DFT-PBEsol gives trigonal SnPbMg₂Se₂Te₂ in P3m1 an average electron effective mass of 0.31 m0.
DFT-PBEsol gives trigonal Ta₃TiC₂Pb₂ in P3m1 a lowest Γ-point phonon frequency excluding acoustic modes (imaginary reported as negative) of 49.76 1/cm.
HSE06+BSE predicts that CS2 in Cmce (at 1 GPa) has a binding energy E_bind of the lowest momentum-direct exciton of 2.143 eV.
DFT-PBEsol predicts that rhombohedral NaLi₅Se₆ in R32 has an average volume per atom of 19.9 Å^3/atom.
DFT-r2SCAN gives tetragonal UPdSb₂ in P4/nmm an enthalpy of formation of -0.59 eV/atom.
vdW-DF2 gives cubic IrGe in F4̄3m an aggregate compressional wave velocity V_P of 3.523 km/s, a shear sound speed (polycrystalline) of 1.313 km/s and a Debye temperature from elastic constants of 155.9 K. Measurements on IrGe (Pnma) find a Debye temperature of 160 K (polycrystal, calorimetric, T^3 term of normal-state low-temperature heat capacity).
MACE-MPA-0 (machine-learned potential) gives cubic TaMn₄Au in F4̄3m a shear modulus (VRH average) of 77.44 GPa, a VRH Young's modulus of 203.0 GPa, a stiffness matrix element C11 of 279.9 GPa, a stiffness matrix element C12 of 127.7 GPa, a stiffness matrix element C44 of 78.34 GPa and a ν (Hill average) of 0.310.
r2SCAN0 gives SnGeSTe in Pm a calculated electronic band gap of 1.54 eV.
rMS-RPBEl predicts that orthorhombic carbon dioxide (CO₂) in Pbcn (remark: doubtful) has a directionally averaged hole effective mass (harmonic mean) of 3.869 m0.
DFT-PBEsol predicts that Mg2MnN3 in P-1 (-3% uniaxial strain along [001]) has a largest single-site spin moment (m_max) of 0.934 μ_B, an E_strained − E_unstrained of 3.383 meV atom⁻¹ and a uniaxial stress (tension positive) of -3.400 GPa.
vdW-DF predicts that orthorhombic ScRhGa in Pnma has a density of states within about 0.4 eV of the Fermi energy of 0.647 states/eV per atom.
SCAN predicts that tetragonal MgV₂O₄ in I4₁/amd (at 2.5 GPa) has a net magnetization of 0.00 Bohr magnetons per atom.